orthorhombic tridymite (silica) (C222$_{1}$, no. 20) was studied in PBE, where its volume per atom equals 15.7 Å^3/atom. When it is measured, the volume is 15.08 Å³/atom (diffraction).
Co1 Fe1 Mn2 (Fm$\bar{3}$m, no. 225) was studied in PET-OMat-S (machine-learned potential), where its volume per atom equals 11.2 Å^3/atom.
TaWTe8 (P422) (-1% uniaxial strain along [001]) was studied in SevenNet-0 (machine-learned potential) (remark: doubtful: it relaxed to a cell whose proportions differ from the given one's by over 8%), where its volume per atom equals 30.2 Å^3/atom.
Within PBEsol, ScAlO3 (R32) (at 2 GPa) is found to have a volume per atom of 10.0 Å^3/atom. As measured, ScAlO3 (Pnma) at ambient pressure has a volume of 9.30 Å³/atom (293 K, diffraction).
K1 Se6 Te2 (R$\bar{3}$m, no. 166) was studied in PET-MAD-S 1.6 (machine-learned potential), where its volume per atom equals 34.5 Å^3/atom.
Al1 As3 Ga2 (P3m1, no. 156) was studied in SevenNet-l3i5 (machine-learned potential), where its volume per atom equals 23.8 Å^3/atom.
Cr1 O2 Pt1 (C2/m, no. 12) (uniaxial [001] strain of +1.2%) was studied in MACE-MPA-0 (machine-learned potential), where its volume per atom equals 11.9 Å^3/atom.
As2 B3 Cr12 P4 (Pm, no. 6) was studied in PBE, where its volume per atom equals 11.7 Å^3/atom.
smithsonite (zinc carbonate) (R$\bar{3}$c, no. 167) ((10$\bar{1}$0) in-plane biaxial strain of +1.5%) was studied in PBE, where its volume per atom equals 9.9 Å^3/atom. In experiments on unstrained ZnCO3 (R-3c), the volume is 9.39 Å³/atom (diffraction).
As1 Nb2 P1 (Cm, no. 8) (uniaxial [100] strain of -0.8%) was studied in PBE, where its volume per atom equals 16.8 Å^3/atom.
Within PBE, half-Heusler TiPtGe ((111) in-plane biaxial strain of -0.5%) is found to have a volume per atom of 17.9 Å^3/atom.
Ge3 K1 P3 (Pmc2$_{1}$, no. 26) ((001) in-plane biaxial strain of +1.2%) was studied in PET-MAD-S 1.6+D3(BJ) (machine-learned potential), where its volume per atom equals 25.3 Å^3/atom.
33R-silicon carbide was studied in PBEsol, where its volume per atom equals 10.5 Å^3/atom. In experiments on SiC (P3m1), the volume is 10.34 Å³/atom (diffraction).
Within PBEsol, Hg5 S4 Se1 (I$\bar{4}$m2, no. 119) is found to have a volume per atom of 26.2 Å^3/atom.
Within PBE, Al1 In2 N4 Y1 (I4/mmm, no. 139) (under 8 GPa pressure) is found to have a volume per atom of 12.0 Å^3/atom.
Within GFN1-xTB (tight binding), Ga3AlO6 (Cm) (at 8 GPa) is found to have a volume per atom of 10.5 Å^3/atom.